Simulation summary

Q: What does DFT (r2SCAN) give for an ultrathin sheet of tetradymite-type Bi2SeTe2 (3-layer stack)?
A: The calculated Eg^dir is 0.705 eV.
In the lab, bulk Bi2SeTe2 (R-3m) shows a band gap of 0.3 eV.

Q: What does DFT (PBEsol) give for the (010) surface of Ge3SSeTe (space group Cm) (6.0 Å film)?
A: The calculated Eg^dir is 0.809 eV.

Q: What does HSE06@PBE give for an ultrathin sheet of α-germanium monosulfide (2-layer stack)?
A: The calculated Eg^dir is 2.120 eV.
When bulk GeS (Pnma) is measured, the smallest direct gap is 1.6 eV (single crystal, room-temperature absorption).

Q: What does DFT-LDA give for In2AlP2As (space group P3m1)?
A: The calculated Eg^dir is 0.439 eV.

Q: What does hybrid DFT (HSE06) give for the (110) surface of zinc-blende ZnSe (space group F-43m) (16.2 Å film)?
A: The calculated Eg^dir is 2.609 eV.
Experimentally, bulk ZnSe (F-43m) has a band gap of 2.58 eV (298 K, direct).

Task: estimate the HSE06@PBE result for the (1 0 0) surface plane of t-hafnium dioxide (t_film = 8.9 Å).
Answer: calculated Eg^dir 4.952 eV
When bulk HfO2 (phase not stated) is measured, the smallest direct gap is 5.9 eV.

Task: estimate the hybrid DFT (HSE06) result for the (11-20) surface plane of InAlPAs (space group R3m) (t_film = 6.2 Å).
Answer: calculated Eg^dir 1.123 eV

Task: estimate the DFT (PBEsol) result for the (11-20) surface of InAlN2 (space group R3m) (9.9 Å film).
Answer: calculated Eg^dir 1.022 eV
In the lab, Al0.5In0.5N (alloy, wurtzite, P63mc) shows an optical gap of 2.56 eV (film, sputtered on sapphire, degenerate n-type 10^20-10^21 cm-3, Burstein-Moss shifted).

Task: estimate the HSE06@PBE result for an ultrathin sheet of lead dibromide (space group P6_3mc) (4-layer stack).
Answer: calculated Eg^dir 3.387 eV
Experimentally, bulk PbBr2 (Pnma) has an optical gap of 3.93 eV (8 K, two-photon excitation spectroscopy).

Task: estimate the PBE+D3(BJ) result for an ultrathin sheet of BiSbI6 (space group P312) (3-layer stack).
Answer: calculated Eg^dir 2.035 eV

Q: What does HSE06@PBE give for 2H-aluminium phosphide?
A: The calculated Eg^dir is 3.224 eV.
Experimentally, AlP (cubic, F-43m) has a smallest direct gap of 3.6 eV (4.2 K, at Γ point).

Task: estimate the DFT-LDA result for marcasite-type OsP2 (space group Pnnm).
Answer: calculated Eg^dir 1.025 eV